First-principles data

HISS gives half-Heusler MgPtSb a density of states within about 0.4 eV of the Fermi level of 0.360 states/eV per atom.
DFT-PBEsol gives Ag2Al2Se3Te (C2) (-3% biaxial strain in the (001) plane) (remark: without LO-TO splitting) a highest zone-center phonon of 363 cm⁻¹.
DFT-PBEsol gives tetragonal ZrRu$_2$Ge (P4/mmm) a lowest optical phonon at the zone centre (negative if imaginary) of 114.7 cm⁻¹, a mean linear thermal expansion coefficient at 300 K of 8.016 10⁻⁶/K and a mean Grüneisen parameter at 300 K of 2.062.
DFT-PBEsol predicts that half-Heusler ZrPdGe has a calculated smallest direct gap of 1.224 eV.
TASK predicts that trigonal CoNi$_3$Pd$_2$ (P3m1) (on the lattice of CoNi3Cu2) has a density of states within about 0.2 eV of the Fermi level of 1.018 states/eV per atom, a spin polarisation near the Fermi level of -70.38 % and a largest spin moment on one atom of 1.907 μB.
DFT-r2SCAN predicts that cubic Sc$_2$IrCu (Fm$\bar{3}$m) has a formation energy of -0.76 eV per atom.
DFT-PBEsol predicts that trigonal BaLuO$_6$Br (P312) (at 6 GPa) (remark: without LO-TO splitting) has a highest zone-center phonon of 649 cm⁻¹.
Stillinger-Weber (force field) predicts that rhombohedral Zn$_5$S$_2$SeTe$_2$ (R3m) (+1% uniaxial strain along [1-100]) has a lowest optical phonon at the zone centre (negative if imaginary) of 42.53 cm⁻¹.
optPBE-vdW gives Cu2B2STeSe2 (C2, no. 5) a formation energy of -0.10 eV per atom.
MS0 predicts that LaMnRuP2 (I-4m2) has a density of states within about 0.4 eV of the Fermi level of 0.545 states/eV per atom.
DFT-PBEsol predicts that tetragonal HfCuAg (I4mm) has a density of states within about 0.2 eV of the Fermi level of 0.558 states/eV per atom, a mean Fermi velocity of 2.641 10⁵ m/s, a shear modulus (Hill average) of 31.00 GPa, a Young's modulus (Hill average) of 86.76 GPa, an elastic constant C11 of 152.8 GPa and an elastic constant C12 of 149.9 GPa.
DFT (LDA) predicts that monoclinic PbGe (Cm) (at 3 GPa) has a density of states within about 0.2 eV of the Fermi level of 0.195 states/eV per atom.
Experiment gives MgSiO3 (R-3) at ambient pressure a highest zone-centre phonon of 802 cm⁻¹ (powder, 293 K, Raman spectroscopy). DFT-r2SCAN gives MgSiO3 (R32) (at 8 GPa) (remark: without LO-TO splitting) a highest zone-center phonon of 867 cm⁻¹.
Experiment gives unstrained Cu (Fm-3m) a volume of 11.81 Å³/atom (diffraction). PET-OMAD-S (machine-learned potential) gives copper (-1% uniaxial strain along [001]) a volume of 11.3 Å³ per atom.
SevenNet-0 (machine-learned potential) gives orthorhombic SnGe$_8$Pb$_3$ (Pmm2) (at 1 GPa) (remark: doubtful: it relaxed to a cell whose proportions differ from the given one's by over 8%) a volume of 28.7 Å³ per atom.
SevenNet-l3i5 (machine-learned potential) gives Ca3GeO5 (P-43m) a volume of 14.7 Å³ per atom.
DFT-r2SCAN gives orthorhombic Ga$_2$PAs (Pmn2$_1$) (on the lattice of In2PAs) a mean distance to the nearest neighbour of 2.563 Å and a mean distance from the Ga site to its 4 nearest neighbours of 2.601 Å.
DFT (LDA) predicts that orthorhombic Sr$_2$AgAuNi$_2$Si$_4$ (C222) has a density of states within about 0.2 eV of the Fermi level of 0.555 states/eV per atom.
optB88-vdW gives cubic AgGeSb (F$\bar{4}$3m) a volume of 24.9 Å³ per atom.
DFT-r2SCAN predicts that rhombohedral strontium digermanide (R$\bar{3}$m) (remark: doubtful) has a resistivity from phonons at 300 K (in the basal plane) of 70.11 μΩ cm, a resistivity from phonons at 300 K (along c) of 34.09 μΩ cm, an electron-phonon coupling constant λ of 0.097 and an electrons' mean free path at 300 K of 19.20 nm.
DFT-HSE06 gives orthorhombic Ge$_2$Sn$_4$SiC (Amm2) (-1.6% uniaxial strain along [100]) a density of states within about 0.2 eV of the Fermi level of 0.078 states/eV per atom, an energy relative to the unstrained cell of 1.648 meV/atom and a uniaxial stress, positive in tension of -1.440 GPa.
MS0 gives tetragonal indium(III) arsenate (I4$_1$/amd) a calculated smallest direct gap of 2.347 eV.
DFT-PBEsol gives triclinic CaMg$_2$Al$_2$Se$_6$ (P1) a calculated smallest direct gap of 1.939 eV.
r²SCAN+SOC predicts that tetragonal Sr$_4$Zn (I4/m) (remark: doubtful: it includes the strain energy of another functional's geometry) has a formation energy of -0.05 eV per atom.
PET-MAD-S 1.6 (machine-learned potential) gives trigonal strontium nitride hydride (P$\bar{3}$m1) (on the lattice of Ba2NH) a lowest optical phonon at the zone centre (negative if imaginary) of 91.25 cm⁻¹.
DFT-PBEsol gives Al5P3AsSb (R3m) a lowest optical phonon at the zone centre (negative if imaginary) of 44.96 cm⁻¹.
SevenNet-l3i5 (machine-learned potential) gives tetragonal Au$_2$TiAl (P4/mmm) a volume of 16.9 Å³ per atom.
Measurements on Cu2ZnSnSe4 (I-4) at ambient pressure find a band gap of 1.0 eV (direct). GW (G₀W₀@r²SCAN) gives kesterite Cu2ZnSnSe4 (I-4) (at 4.5 GPa) a calculated band gap of 0.44 eV.
DFT-PBEsol gives tetragonal BaMg$_2$In$_2$ (I4/mmm) a formation energy of -0.34 eV per atom.
DFT-r2SCAN predicts that Ti2TaVGe2 (P-4m2) has a volume of 16.0 Å³ per atom.
DFT-r2SCAN gives Ga3AlInBi3Sb2 (P1) a density of 6.347 g/cm³, a mean distance to the nearest neighbour of 2.712 Å, a lattice constant a of 6.352 Å, a lattice constant b of 7.758 Å, a lattice constant c of 7.779 Å and a mean distance from Al to its 4 nearest neighbours of 2.738 Å.
PET-OMat-S (machine-learned potential) predicts that orthorhombic Ba$_2$Mn$_2$FeCoP$_4$ (C222) has a transverse speed of sound in a polycrystal of 2.825 km/s and an elastic Debye temperature of 352.6 K.